Simulation summary

As measured, TeO2 (P41212) has a refractive index of 2.35. As measured, TeO2 (alpha, tetragonal paratellurite, P41212) has an electronic permittivity of 5.38 (single crystal, along c, 300 K, FT-IR reflectance). As measured, TeO2 (tellurite, Pbca) has a size of the birefringence of 0.35 (single crystal, at 671 nm). When TeO2 (space group P-1) is calculated with r²SCAN shifted to the HSE06 gap, the long-wavelength index of refraction is 2.16, the optical dielectric constant is 4.64, the optical constant n at 589 nm is 2.24, the long-wavelength Δn is 0.246, the 589 nm birefringence is 0.291 and the Abbe's number is 19.
We ran r²SCAN+U on Mg30ZnNiO32 (space group P4/mmm) and found that its average atomic basin volume of magnesium from Bader analysis is 4.4 Å3, its average atomic basin volume of zinc from Bader analysis is 8.4 Å3, its average atomic basin volume of nickel from Bader analysis is 8.7 Å3 and its average atomic basin volume of oxygen from Bader analysis is 13.9 Å3.
When Hf3NiPd2GaAl2 (space group Amm2) is calculated with r2SCAN, the electronic density of states at the Fermi level N(EF) is 0.24 per eV per atom.
When Ca3Ga3Si (space group C2/m) is calculated with r2SCAN, the Fermi-level DOS projected onto Ca 3d orbitals (per eV per Ca atom) is 0.45, the Fermi-level DOS projected onto Ga 4s orbitals (per eV per Ga atom) is 0.061, the Fermi-level DOS projected onto Ga 4p orbitals (per eV per Ga atom) is 0.52 and the Fermi-level DOS projected onto Si 3p orbitals (per eV per Si atom) is 0.27.
When Ti6C4As (space group Cmcm) is calculated with r2SCAN, the abs. cross section per particle volume (small sphere in water, 400–700 nm) is 12 μm²/μm³ and the abs. cross section per particle volume (small sphere in water, 700–1350 nm) is 5.7 μm²/μm³.
When CaPd4ZnAl2 (space group R-3m) is calculated with r2SCAN, the average atomic basin volume of calcium from Bader analysis is 13.7 Å3, the average atomic basin volume of palladium from Bader analysis is 23.2 Å3, the average atomic basin volume of zinc from Bader analysis is 10.7 Å3 and the average atomic basin volume of aluminum from Bader analysis is 8.7 Å3.
When KBa2V2F11 (space group C2/m) is calculated with r²SCAN+U, the ΔE_hull is 34 meV per atom and the ρ is 3.86 g cm⁻³.
We ran r2SCAN on Pu2Ni4GaSi3 (space group P-4m2) and found that its total magnetic moment per atom is 0.00 μB per atom.
When NiCo3Se8 (space group C2/m) is calculated with r²SCAN+rVV10, the electronic density of states at the Fermi level N(EF) is 0.53 per eV per atom.
When aluminum(III) oxide (space group C2/m) is calculated with r2SCAN, the conduction-band effective mass is 0.44 m₀.
When Zr3Rh2In3 (space group P-62m) is calculated with r2SCAN, the electronic density of states at the Fermi level N(EF) is 0.37 per eV per atom.
When EuMgGe (space group Pnma) is calculated with r2SCAN, the shear modulus is 35.0 GPa, the Young's modulus (Y) is 84.6 GPa, the Poisson's ratio is 0.21, the ρ is 5.67 g cm⁻³, the bulk modulus of elasticity is 47.5 GPa and the Ranganathan–Ostoja-Starzewski anisotropy index is 0.59.